Computed values

r²SCAN predicts that Cu2CdSiTe4 (Aem2) (remark: doubtful) has an electron effective mass of 0.38 m_e.

r²SCAN gives Fe3O9Sr2Y (P-3m1) a density of states within about 0.4 eV of the Fermi level of 0.231 states/eV per atom, a spin polarisation near the Fermi level of -16.46 % and a largest spin moment on one atom of 3.474 μB.

In the lab, C18H22Al2O4Se2 (P-1) shows a = 7.582, b = 7.859, c = 9.786 Å (single crystal, 163 K, single-crystal X-ray diffraction, on the paper's own axes). HSE06+D3 gives C18H22Al2O4Se2 (P-1) (at 1 GPa) a lattice constant a of 7.027 Å, a lattice constant b of 7.906 Å, a lattice constant c of 9.509 Å, a density of 1.745 g/cm³, a mean distance to the nearest neighbour of 1.184 Å and a shortest distance from Se to its first shell of neighbours of 1.892 Å.

GW (G0W0 from r2SCAN) predicts that Al2BaHfO6 (R32) has a calculated band gap of 5.08 eV.

When SrMoO4 (I41/a) is measured, the volume is 14.59 Å³/atom (diffraction). r2SCAN+rVV10 gives SrMoO4 (strontium molybdate) (I41/amd) a volume of 16.6 Å³/atom.

SevenNet-0 (machine-learned potential) gives TaNbRu4Co2 (Pmm2) a bulk modulus of 238 GPa.

HSE06 gives C4CoHgN4Se4 (I-4) ((001) plane strained biaxially by +1.6%, remaining dimensions unchanged) a magnetic moment of 0.21 μB/atom.

r²SCAN gives As2BiLa4Te (P-1) a volume of 32.5 Å³/atom.